Q: What does r2SCAN give for titanium aluminide (TiAl) (No. 187)?
A: The volume per atom is 17 Å^3/atom.

Task: estimate the AM05 result for hcp lanthanum (No. 194).
Answer: volume per atom 36 Å^3/atom
Experiment gives La (Fm-3m) a volume of 37.30 Å³/atom (diffraction).

Task: estimate the r2SCAN result for LuTlSe2 (R-3m).
Answer: volume per atom 28 Å^3/atom

Q: What does PBEsol give for fcc iridium (No. 225) (+1.5% biaxial strain parallel to (001))?
A: The volume per atom is 14 Å^3/atom.
In the lab, unstrained Ir (Fm-3m) shows a volume of 14.15 Å³/atom (diffraction).